Calculated properties

RbSeO2F (P212121); HSE06 hybrid DFT; theoretical least direct gap: 5.17 eV
SbBO3 (P21/c, no. 14); a learned potential, harmonic, on a structure that the potential relaxed and DFT didn't; lowest optical phonon at Γ (negative if imaginary) by a learned potential: 45 cm⁻¹; highest phonon at Γ without the LO shift by a learned potential: 1406 cm⁻¹; lowest phonon among the waves that double the cell (negative if imaginary) by a learned potential: 25 cm⁻¹; most imaginary phonon (negative, or 0 if there is none) by a learned potential: 0 cm⁻¹; top of the phonon spectrum by a learned potential: 1494 cm⁻¹; mean phonon frequency by a learned potential: 516 cm⁻¹
LiNi2Ge2 (P-3m1); r2SCAN meta-GGA; phonon-limited resistivity at 300 K along the best direction in r2SCAN: 9.29 μΩ cm; ratio of the highest to the lowest resistivity by direction in r2SCAN: 1.16; phonon-limited resistivity at 77 K by Ziman's formula: 1.44 μΩ cm; rise of the phonon-limited resistivity with temperature at 300 K in r2SCAN: 0.371 % per K; Drude lifetime of the electrons at 300 K in r2SCAN: 18.3 fs; plasma energy in r2SCAN: 5.11 eV
half-Heusler ZrIrAs; r2SCAN+rVV10; formation energy: -1.0 eV per atom
MgPdSn (P4/nmm, no. 129); r2SCAN, from the optical spectrum; plasma energy of the free electrons: 6.12 eV
YTc3B2 (P6/mmm, no. 191); r2SCAN meta-GGA; net magnetic moment: 0.0 μB per atom
Rb2TeBr4 (P4/mmm); r2SCAN+rVV10; volume: 38 Å³ per atom
LiAsO3 (Pnma, no. 62); r2SCAN meta-GGA; volume: 8 Å³ per atom [experimental value: LiAsO3 (R-3): volume = 9.48 Å³/atom (diffraction)]
LuBi2O4Cl (P4/mmm, no. 123); HSE06 hybrid DFT; theoretical band gap: 2.5 eV
NaBa2O (Cmme, no. 67); r2SCAN meta-GGA; volume: 45 Å³ per atom
SrSnSe2 (P21/m, no. 11); r2SCAN+rVV10; formation energy: -1.4 eV per atom
Ca2Pd3Si (R-3m, no. 166); r2SCAN meta-GGA; formation energy: -0.8 eV per atom